DFT results

Within HISS, orthorhombic intermetallic Mg5Zn2In (Fmmm, orthorhombic) is found to have a DOS within ~0.4 eV of E_F of 0.332 states/eV per atom. rocksalt uranium monoarsenide was studied in r²SCAN+SOC, where its DOS within ~0.2 eV of E_F equals 1.702 states/eV per atom, its largest local magnetic moment (spin contribution) equals 2.140 μ_B and its maximum absolute local orbital moment equals 1.611 μ_B. Measurements on UAs (Fm-3m) find an ordered moment of 2.2 μB (for U). orthorhombic BeSiN2 (Pna21) was studied in HSE12s, where its calculated E_g equals 6.7 eV. Within PET-OMat-S (machine-learned potential), tetragonal magnesium boronitride (P4/mmm, tetragonal) is found to have a cell volume per atom of 11 Å^3/atom. In experiments on Mg3BN3 (P63/mmc), the volume is 12.46 Å³/atom (diffraction). the (110) tetragonal intermetallic Ta2WAl surface (P4/mmm, tetragonal) (film thickness 4.7 Å) was studied in HSE06 (remark: doubtful: it includes the strain energy of another functional's geometry), where its surface energy per unit area equals 2.4 J m-2. A neutral Mg vacancy in Mg2GdNi9 (R-3m) (36-atom cell) was studied in r2SCAN, where its DOS within ~0.4 eV of E_F equals 0.914 states/eV per atom, its near-E_F spin polarization equals -42.09 %, its M_tot per cell equals 30.73 μ_B and its largest local magnetic moment (spin contribution) equals 6.752 μ_B. Within SevenNet-0 (machine-learned potential), the Cd_i[0] defect in rhombohedral Cd5HgSSe5 (R3, rhombohedral) (24-atom supercell, elemental reference states) is found to have a defect formation energy of 0.8 eV. The (100) surface of Au2Ag (Pnma) (5.8 Å film) was studied in LDA, where its DOS within ~0.2 eV of E_F equals 0.311 states/eV per atom.